{"formula": "barium cobalt niobate", "sg": "P3̄m1", "measured": "ordered moment 1.02 μB (for Co, 0.244 K, neutron powder diffraction), saturation moment per atom 0.1 μB (powder, in a saturating field, 0.5 K, SQUID magnetometry)", "xc": "r²SCAN", "max. atomic moment [Bohr magnetons]": 2.60, "saturation magnetisation μ_0M_s [T]": 0.00, "E(lowest non-FM order) − E(FM) [meV per magnetic atom]": -1}
{"formula": "VMoO₃", "sg": "R3c", "xc": "r2SCAN+U+rVV10", "max. atomic moment [Bohr magnetons]": 1.61, "saturation magnetisation μ_0M_s [T]": 0.00, "E(lowest non-FM order) − E(FM) [meV per magnetic atom]": -97}
{"formula": "NpBeB₄", "sg": "Pbam", "xc": "r²SCAN", "remark": "the magnetic order is undecided", "max. atomic moment [Bohr magnetons]": 2.84, "saturation magnetisation μ_0M_s [T]": 0.64, "magnitude of the spin polarization at the Fermi level [%]": 42}
{"formula": "FeCo₃", "sg": "P4/mmm", "xc": "r²SCAN", "max. atomic moment [Bohr magnetons]": 2.99, "saturation magnetisation μ_0M_s [T]": 2.23, "magnitude of the spin polarization at the Fermi level [%]": 69, "E(lowest non-FM order) − E(FM) [meV per magnetic atom]": 150}
{"formula": "AgFe₂F₇", "sg": "Cmc2₁", "xc": "r2SCAN+U", "max. atomic moment [Bohr magnetons]": 4.08, "saturation magnetisation μ_0M_s [T]": 0.00, "E(lowest non-FM order) − E(FM) [meV per magnetic atom]": -128}
{"formula": "Li3CrH5", "sg": "P4/mbm", "xc": "r²SCAN", "max. atomic moment [Bohr magnetons]": 1.48, "saturation magnetisation μ_0M_s [T]": 0.00, "magnitude of the spin polarization at the Fermi level [%]": 0.0, "E(lowest non-FM order) − E(FM) [meV per magnetic atom]": -1}
{"formula": "MnPd2F6", "sg": "P21", "xc": "r2SCAN+U", "max. atomic moment [Bohr magnetons]": 4.20, "saturation magnetisation μ_0M_s [T]": 0.00, "E(lowest non-FM order) − E(FM) [meV per magnetic atom]": -69}
{"formula": "Ca₂MnAs₂", "sg": "Ibam", "xc": "GGA-PBE", "max. atomic moment [Bohr magnetons]": 3.41, "saturation magnetisation μ_0M_s [T]": 0.00, "E(lowest non-FM order) − E(FM) [meV per magnetic atom]": -429}
{"formula": "Mo(OH)3·H2O", "sg": "P1", "xc": "r2SCAN+U+rVV10", "max. atomic moment [Bohr magnetons]": 1.74, "saturation magnetisation μ_0M_s [T]": 0.00, "E(lowest non-FM order) − E(FM) [meV per magnetic atom]": -13}
{"formula": "Mn₃Co", "sg": "Immm", "xc": "r²SCAN", "remark": "the magnetic order is undecided", "max. atomic moment [Bohr magnetons]": 3.48, "saturation magnetisation μ_0M_s [T]": 0.00, "magnitude of the spin polarization at the Fermi level [%]": 0.0, "E(lowest non-FM order) − E(FM) [meV per magnetic atom]": -215}
{"formula": "Pb₂FeVO₆", "sg": "P4mm", "xc": "r2SCAN+U", "max. atomic moment [Bohr magnetons]": 3.76, "saturation magnetisation μ_0M_s [T]": 0.00, "magnitude of the spin polarization at the Fermi level [%]": 0.0, "E(lowest non-FM order) − E(FM) [meV per magnetic atom]": -154}
{"formula": "Cs2CrI2Cl2", "sg": "Cmce", "xc": "GGA-PBE", "max. atomic moment [Bohr magnetons]": 3.37, "saturation magnetisation μ_0M_s [T]": 0.16, "E(lowest non-FM order) − E(FM) [meV per magnetic atom]": 0.0}
{"formula": "ReP₂O₇", "sg": "P2₁", "xc": "r²SCAN", "max. atomic moment [Bohr magnetons]": 1.47, "saturation magnetisation μ_0M_s [T]": 0.00, "E(lowest non-FM order) − E(FM) [meV per magnetic atom]": -14}
{"formula": "Co₂Pt", "sg": "C2/c", "xc": "r²SCAN", "max. atomic moment [Bohr magnetons]": 2.07, "saturation magnetisation μ_0M_s [T]": 1.33, "magnitude of the spin polarization at the Fermi level [%]": 67, "E(lowest non-FM order) − E(FM) [meV per magnetic atom]": 134}
{"formula": "V₂SI₂", "sg": "I4/mmm", "xc": "r2SCAN+rVV10", "max. atomic moment [Bohr magnetons]": 2.26, "saturation magnetisation μ_0M_s [T]": 0.00, "E(lowest non-FM order) − E(FM) [meV per magnetic atom]": -160}
{"formula": "Rb₂AgPdBr₆", "sg": "I4/mmm", "xc": "HSEsol", "max. atomic moment [Bohr magnetons]": 0.39, "saturation magnetisation μ_0M_s [T]": 0.02}